Calculations on Gd5Pb3 [P63/mcm] with DFT-r2SCAN yield a cell volume per atom of 30.6 Å3/atom.
Calculations on Ag3AsSe4 [Pmn21] with r²SCAN+rVV10 yield a cell volume per atom of 24.6 Å3/atom.
With r²SCAN+U, we obtain for NiFe2O4 [P4122] a cell volume per atom of 10.4 Å3/atom.
With r²SCAN+rVV10, we obtain for BaCaMgP2 [Cmc21] a cell volume per atom of 26.2 Å3/atom.
Calculations on Sr2Pt2Ge [C2/c] with DFT-r2SCAN yield a cell volume per atom of 23.4 Å3/atom.
Measurements on NiTe (P63/mmc) find a volume of 18.15 Å³/atom (diffraction). Calculations on NiAs-type NiTe [P63/mmc] (no spin) with DFT-r2SCAN yield a cell volume per atom of 18.3 Å3/atom.
Calculations on Rb4As2S5 [Cm] with r²SCANh yield a cell volume per atom of 33.8 Å3/atom.
Calculations on CaY2Se4 [P2/m] with DFT-r2SCAN yield a cell volume per atom of 28.4 Å3/atom.
Calculations on Ca2CuGe2 [C2/m] with DFT-r2SCAN yield a cell volume per atom of 21.2 Å3/atom.
In the lab, Y2MoO6 (C2/c) shows a volume of 12.70 Å³/atom (diffraction). Calculations on Y2MoO6 [P212121] with DFT-r2SCAN yield a cell volume per atom of 12.9 Å3/atom.
Calculations on Ca3RuO6 [P21/c] with DFT-r2SCAN yield a cell volume per atom of 12.6 Å3/atom.
Experimentally, TiC (Fm-3m) has a volume of 10.13 Å³/atom (diffraction). Calculations on cubic TiC with DFT-r2SCAN yield a cell volume per atom of 10.1 Å3/atom.